With DFT-PBE, we obtain for the CaO (001) surface (14.3 Å slab) an ionization energy of 4.06 eV.
With DFT (LDA), we obtain for the wurtzite ZnS (11-20) surface (P6_3mc, No. 186) (5.8 Å slab) (remark: doubtful: it includes the strain energy of another functional's geometry) a surface energy of 0.61 J/m2.
With RPBE, we obtain for the ordered Cd0.2Zn0.8S (11-20) surface (R3m, No. 160) (7.7 Å slab) (remark: doubtful: it includes the strain energy of another functional's geometry) a surface energy of 0.21 J/m2.
With DFT-PBE, we obtain for the (001) surface of IrPtSi2 (P21/m) (18.3 Å film) a work function of 4.71 eV.
Calculations on ordered PdGe0.5Si0.5 (Pmc2_1, No. 26) with DFT-r2SCAN (remark: doubtful: it includes the strain energy of another functional's geometry) yield an energy of formation of -0.45 eV/atom.
With MEAM (force field), we obtain for the (100) surface of Cr3Fe4 (C2/m) (4.1 Å film) a surface energy of 2.49 J/m2.
Calculations on MoGeSi (I4mm, No. 107) with DFT (LDA) yield a density of states within about 0.2 eV of the Fermi level of 0.147 states/eV per atom and a mean Fermi velocity of 4.311 10⁵ m/s.
Calculations on the Zn3O2S (100) surface (Imm2, No. 44) (6.9 Å slab) with HSE06@PBE yield a calculated band gap of 3.25 eV.
With r2SCAN+D3(BJ), we obtain for ordered Ga0.5Al0.5Te (P3m1, No. 156) a calculated band gap of 0.94 eV.
Calculations on the MgCd2S2Se (11-20) surface (P3m1, No. 156) (6.3 Å slab) with PET-OMat-S (machine-learned potential) yield a surface energy of 0.41 J/m2.
With DFT-PBEsol, we obtain for a substitutional C impurity at the N site (site 6 of 8) in ordered Ge1.5Si1.5N4 (Pm, No. 6) (1/16 substitution) a lattice constant a of 7.865 Å, a lattice constant b of 3.014 Å, a lattice constant c of 7.884 Å, a mean distance from the doped site to its 3 nearest neighbours of 1.841 Å and a change in volume per atom of 1.289 %.
Calculations on NaAg3Li4S4 (P-43m) with PBE+D3(BJ) yield an energy of formation of -0.86 eV/atom.
With DFT-PBEsol, we obtain for the (001) surface of CdO (Fm-3m) (11.8 Å film) (remark: doubtful) a work function of 4.97 eV.
With DFT-PBEsol, we obtain for wolframite NiWO4 a volume of 10.4 Å³/atom. Measurements on it find a volume of 10.65 Å³/atom (diffraction).
With DFT-PBE, we obtain for the (111) surface of C (Fd-3m) (12.4 Å film, hydrogen-capped) an electron affinity of 0.81 eV.
Calculations on TiSnSe4 (P-3m1, No. 164) with DFT (LDA) yield a density of states within about 0.4 eV of the Fermi level of 0.280 states/eV per atom.